First-principles data

Calculations on CuBiOTe (space group P4/nmm, No. 129) with DFT-PBE yield a unit-cell parameter a of 4.061 angstrom, a cell parameter along the c axis of 9.733 angstrom, a mass density of 8.611 g/cc, a mean nearest-neighbour distance of 2.522 angstrom and a minimum interatomic distance of 2.374 angstrom. Experiment gives CuBiOTe (P4/nmm) a = 4.04, c = 9.52 Å (powder).

Calculations on In substituting for Nb in NbSiC2 (space group P3m1) (1 in 9) with DFT-PBE (remark: doubtful: it includes the strain energy of another functional's geometry) yield a substitution energy of 1.43 eV.

Calculations on Ge2Hf3SiN8 (space group Pm) with DFT-PBE yield a calculated E_gap of 1.89 eV.

Calculations on the MgZn4Te5(11-20) surface (space group R3m, No. 160) (4.3 Å thick) with WC yield an ionisation energy of 5.52 eV.

With revPBE, we obtain for the (10-10) facet of niobium hemicarbide (Nb2C) (space group P-3m1, No. 164) (16.3 Å thick) (remark: doubtful: it includes the strain energy of another functional's geometry) a surface energy σ of 3.00 J m-2.

With MACE-MPA-0 (machine-learned potential), we obtain for the InBAs2(11-20) surface (space group R3m, No. 160) (7.5 Å thick) a surface energy σ of 0.03 J m-2.

Calculations on the Ti2PtNiSi2(010) surface (space group P2_1/m, No. 11) (3.7 Å thick) with DFT-PBEsol yield a surface energy σ of 2.42 J m-2.

Calculations on HgMgSe2 (space group P3m1, No. 156) with DFT (LDA) (remark: doubtful: the gap is so narrow that the bands may be crossed or inverted) yield a calculated E_gap of 0.12 eV.

Calculations on the point defect Sb_As (site 2 of 2) in nickel monoarsenide (NiAs) (space group Cm, No. 8) (site fraction 1/18) with DFT (LDA) yield a DOS near EF (about ±0.4 eV) of 0.534 states/eV per atom.

With DFT-r2SCAN, we obtain for a neutral Zr vacancy in HfZrSe4 (space group R-3m) (24-atom cell, from the pure elements) a ΔEf of 2.06 eV.

With WC, we obtain for the wurtzite boron nitride(10-10) surface (13.2 Å thick) an ionisation energy of 6.46 eV.

With rigid-ion Morse (force field), we obtain for the alpha-quartz germanium(IV) oxide(0001) surface (5.8 Å thick) a surface energy σ of 2.29 J m-2.

With DFT-r2SCAN, we obtain for the SnSiO4(110) surface (space group C222_1, No. 20) (10.2 Å thick) a conduction band minimum below the vacuum level of 5.53 eV.

Calculations on the neutral point defect v_Ge in Pb3C2Ge (space group P3m1, No. 156) (supercell size: 24 atoms, reference: pure elements) with PET-OMAD-S (machine-learned potential) yield a ΔEf of -1.44 eV.

With AM05, we obtain for V5S4 (space group I4/m) (remark: doubtful: it includes the strain energy of another functional's geometry) a formation energy from the elements of -1.01 eV atom⁻¹.

Calculations on the (100) surface of BaZnOS (space group Cmcm) (9.8 Å film) with optB88-vdW yield a conduction band minimum below the vacuum level of 2.05 eV.